DFT results

| Formula | Symmetry | System | measured | Method | Remark | Work function [eV] |
|---|---|---|---|---|---|---|
| SrRuO3 | Pnma | (001) surface plane, 8.4 Å film | SrRuO3 (Pnma): work function 5.3 eV (approximate value) | DFT-PBE | - | 4.45 |
| CaAlSi | - | thin film exposing the (11-20) face, about 10 Å thick (on the ordered crystal's own axes), with Ba for the outermost Ca | - | PBE+D4 | - | 3.13 |
| PdAu3 | - | thin film exposing the (111) face, about 9 Å thick, with Cd for the outermost Au | - | vdW-DF-cx | - | 4.39 |
| PtNiGe2 | P21/m | (010) surface plane, 5.4 Å film | - | DFT (LDA) | - | 4.78 |
| HfSeTe | P3m1 | 2D sheet, 2 layers | - | rev-vdW-DF2 | doubtful | 5.10 |
| CoNiSi | F-43m | (110) surface plane, 3.8 Å film | - | DFT-PBEsol | - | 4.23 |
| PtNi3 | P4/mmm | (110) surface, 5.6 Å film | - | DFT-PBEsol | - | 5.27 |
| FePS3 | C2/m | sheet, 2 layers | FePS3 (layered van der Waals crystal, C2/m): work function 4.9 eV ((001) face, UPS) | rev-vdW-DF2 | - | 5.44 |
| LiSbSe2 | - | Cl atom occupying a Se lattice site (6-fold site) in a sheet, 1 in 16 | - | DFT-PBEsol | doubtful | 4.50 |
| MoPAs | Cmc21 | (010) surface, 11.6 Å film | - | RPBE | - | 4.62 |
| In | I4/mmm | (001) surface plane, 10.8 Å film | In (I4/mmm): work function 4.09 eV (polycrystal, photoelectric effect) | PBE+D3(BJ) | - | 4.00 |
| ZrMoP2 | Imm2 | (010) surface plane, 6.8 Å film | - | DFT-PBEsol | - | 4.56 |